Calculated properties

CaHfO2F2 in R3m by WC -> computed band gap 4.56 eV
pyrite-type platinum diphosphide in Pa-3, under biaxial strain of +1.5% in the (001) plane by r²SCAN -> atomic volume 16.0 Å³ per atom [experiment: unstrained PtP2 (Pa-3): volume = 15.40 Å³/atom (diffraction)]
PtZn2 in Fm-3m by r²SCAN -> near-Fermi-level density of states (DOS, window half-width ≈ 0.2 eV) 0.276 states/eV per atom, Fermi velocity averaged over the Fermi surface 10.97 10⁵ m/s
Ga3PBiSb in Cm by GGA-PBEsol (remark: doubtful) -> near-Fermi-level density of states (DOS, window half-width ≈ 0.2 eV) 0.032 states/eV per atom
Ga2PAs in P-4m2, cell parameters taken from In2PAs by GGA-PBEsol -> lowest zone-center optical phonon frequency (negative if imaginary) 88.65 cm^-1
CsN2 in I4/mmm by GGA-PBEsol (remark: without LO-TO splitting) -> highest Γ-point phonon frequency 1978 cm^-1
SbBN2 in P-6m2 by rev-vdW-DF2 -> atomic volume 15.7 Å³ per atom
FeNO4 in Cmcm by PBE+U -> maximum site-projected spin moment 4.280 μB
4H-carborundum, initial structure: P63mc by GGA-PBEsol -> energy relative to the R3m phase -0.45 meV per atom
2H-tungsten(IV) selenide in P63/mmc, at a pressure of 6 GPa by optB86b-vdW (remark: without LO-TO splitting) -> highest Γ-point phonon frequency 313 cm^-1 [experiment: WSe2 (P63/mmc) at ambient pressure: highest zone-centre phonon = 310 cm⁻¹ (resonant Raman scattering)]
cubic cobalt diselenide, ε_[111] = +1%, uniaxial by GGA-PBE -> atomic volume 16.9 Å³ per atom [experiment: unstrained CoSe2 (Pa-3): volume = 16.76 Å³/atom (diffraction)]
cubic zinc monosulfide by LDA -> atomic volume 18.7 Å³ per atom [experiment: volume = 19.09 Å³/atom (diffraction)]